Calculated properties

According to LAK, orthorhombic Al3B2N4P (Imm2) (remark: doubtful: it includes the strain energy of another functional's geometry) has a formation energy from the elements of -0.87 eV/atom.
At the r²SCAN+D3(BJ) level, rhombohedral HgCd3Sn4Se8 (R3m) shows a V/N of 30.1 Å³/atom.
At the LDA level, the (010) surface of orthorhombic Sr3SiCl2 (Immm) (13.2-Å-thick slab) shows an E_vac − E_CBM of 2.04 eV.
At the PBEsol+DMFT level, monoclinic VMoSe4 (Pm) shows a maximum long-time d-shell magnetic moment in the paramagnetic phase of 0.365 μB, a max. instantaneous d moment of 1.845 μB and a mass enhancement m*/m of 1.282.
At the HSE06 level, the (100) surface of tetragonal MoRbPO5Cl (P4/nmm) (12.9-Å-thick slab) shows a magnetic moment of 0.11 Bohr magnetons per atom.
According to PBEsol, Al substituting for Ge in Ti3Ir2Ge3 (P-62m) (1 in 9) has a ΔE_sub of 0.09 eV.
According to r²SCAN+SOC, the neutral point defect P_i in tetragonal RuMnLaP2 (I-4m2) (cell size N_atoms = 25) has an average DOS within approximately ±0.4 eV of the Fermi level of 0.578 states/eV per atom.
At the r²SCAN level, hexagonal AlCo3Nb2 (P63/mmc) shows an average DOS within approximately ±0.4 eV of the Fermi level of 1.193 states/eV per atom, a Voigt–Reuss–Hill shear modulus of 84.97 GPa, an E_VRH of 226.1 GPa, an elastic stiffness coefficient c11 of 403.2 GPa, an elastic stiffness coefficient c12 of 121.7 GPa and an elastic stiffness coefficient c13 of 145.6 GPa.
At the r²SCAN+D4 level, orthorhombic ordered In0.2Ga0.8Sb (Imm2) (remark: doubtful) shows a real refractive index (589 nm) of 4.105 and an extinction coefficient at 589 nm of 1.634.
At the HSE06 level, the neutral point defect Cd_i in orthorhombic ordered CdS0.875Se0.125 (Pmm2) (32-site supercell, all Δμ = 0 relative to the elemental phases) (remark: doubtful: it includes the strain energy of another functional's geometry) shows a ΔEf of 3.10 eV.
According to SevenNet-0 (machine-learned potential), the neutral point defect Au_Se (next to 2 Cr and 1 Se) in monoclinic AuCrSe4 (P2/m) (24-site supercell, all Δμ = 0 relative to the elemental phases) has a ΔEf of 0.86 eV.
According to r²SCAN+D3(BJ), the (110) surface of tetragonal Cu7Ag (P4/mmm) (3.7-Å-thick slab) (remark: doubtful: it includes the strain energy of another functional's geometry) has a surface energy per unit area of 1.97 J/m2.
In the lab, GaNi2Nb (Fm-3m) shows a = 5.956 Å (experimental value quoted from Waki et al.). According to r²SCAN, Heusler GaNi2Nb has an a of 5.932 angstrom.
At the optB88-vdW level, a film with its surfaces parallel to the (010) planes of TlLi2Cl3 (thickness ≈ 8 Å, indices referred to the ordered cell) shows a theoretical VBM–CBM gap of 3.20 eV.
In experiments on bulk Mn3B4 (Immm), the band gap is 0 eV (metallic, no gap). According to HSE03, the (100) surface of orthorhombic Mn3B4 (Immm) (5.8-Å-thick slab) has a theoretical VBM–CBM gap of 0.00 eV.
According to r²SCAN, the (110) surface of tetragonal AlZn4Pd5 (P4/mmm) (6.6-Å-thick slab) has a work function φ of 4.75 eV.